Computed values

CdI2-type MgI2 [P-3m1], -1% biaxial strain in the (0001) plane | DFT-PBE | calculated E_gap: 3.50 eV
Zr3Mo3GaSn [R3], at 12 GPa | r2SCAN+rVV10 | calculated E_gap: 0.00 eV
PdNi3Si8 [P4/mmm] | DFT-PBE | calculated E_gap: 0.00 eV
Ti2Ir3Pt3B2 [P4mm], at 12 GPa | r2SCAN+SOC | calculated E_gap: 0.00 eV
PbZnBiCl [P-6m2] | rev-vdW-DF2 | calculated E_gap: 0.00 eV
SnPbZrTiO6 [Imm2], +2.4% biaxial strain in the (001) plane | DFT-PBEsol | calculated E_gap: 1.60 eV
Pb2WO5 [C2/m] | MS2 | calculated E_gap: 3.00 eV [measured: band gap 3.9 eV (powder, UV/Vis reflectance absorption edge)]
KSc2CuO4 [C2/m], at 8 GPa | HSE03 | calculated E_gap: 4.06 eV
ordered In0.5Ga0.5Se [P-6m2], on the lattice of InGaS2 | DFT-HSE06 | calculated E_gap: 1.37 eV
ordered HgS0.5Se0.5 [P3m1], +2.4% biaxial strain in the (0001) plane, other dimensions held | B3PW91 | calculated E_gap: 0.00 eV
IrPt2NiSi2 [R-3m] | WC | calculated E_gap: 0.00 eV
B-Nb2O5 [C2/c], +2% uniaxial strain along [010], other dimensions held | DFT-PBE | calculated E_gap: 2.52 eV [measured: unstrained Nb2O5 (phase not stated): band gap 3.49 eV (approximate)]
Bi2SSeTe [P2/m] | PBE+D3(BJ) (remark: doubtful: the gap is so narrow that the bands may be crossed or inverted) | calculated E_gap: 0.05 eV
ordered AgBiSe1.75S0.25 [R3m] | HSE03 | calculated E_gap: 0.57 eV
TiNb2MoN4 [P-3m1] | rev-vdW-DF2 | calculated E_gap: 0.00 eV
ordered LuSc0.5In0.5N2 [I-4m2], -2.25% biaxial strain in the (110) plane, other dimensions held | DFT-PBEsol | calculated E_gap: 0.37 eV
SnSi11 [Cm] | LAK | calculated E_gap: 0.53 eV
CaNi5 [P6/mmm] | DFT-PBE | calculated E_gap: 0.00 eV
Sr2ZrSnO6 [P4/mbm] | DFT-r2SCAN | calculated E_gap: 3.65 eV
cubic perovskite CaRuO3 | rSCAN | calculated E_gap: 0.00 eV [measured: CaRuO3 (Pnma): band gap 0 eV (a metal, no gap)]
ScCu2InO4 [P-3m1] | LDA+U | calculated E_gap: 1.01 eV
CuMnO2 [P4/mmm], at 6 GPa | PW91 | calculated E_gap: 0.00 eV
TaNbO5 [Pm] | GW (G₀W₀@PBE) | calculated E_gap: 3.44 eV
rhombohedral BiAlO3, at 10 GPa | DFT-PBEsol | calculated E_gap: 2.72 eV